{"formula": "AuIn2", "sg": "Fm-3m", "xc": "r2SCAN+D3(BJ)", "V/N [A^3/atom]": 23, "expt.": "volume = 22.91 Å³/atom (diffraction)"}
{"formula": "Ag1 O1 Rb1", "sg": "I4/mmm, #139", "xc": "r²SCAN", "V/N [A^3/atom]": 24, "expt.": "volume = 23.74 Å³/atom (diffraction)"}
{"formula": "Ga1 N1", "sg": "P63/mmc, #194", "xc": "PET-OMAD-S+D3(BJ) (machine-learned potential)", "V/N [A^3/atom]": 9, "expt.": "Ga1 N1 (P63mc): volume = 11.52 Å³/atom (diffraction)"}
{"formula": "Co1 Na2 Ni1 O4", "sg": "P-3m1, #164", "xc": "CHGNet 0.3.0 (machine-learned potential)", "V/N [A^3/atom]": 11}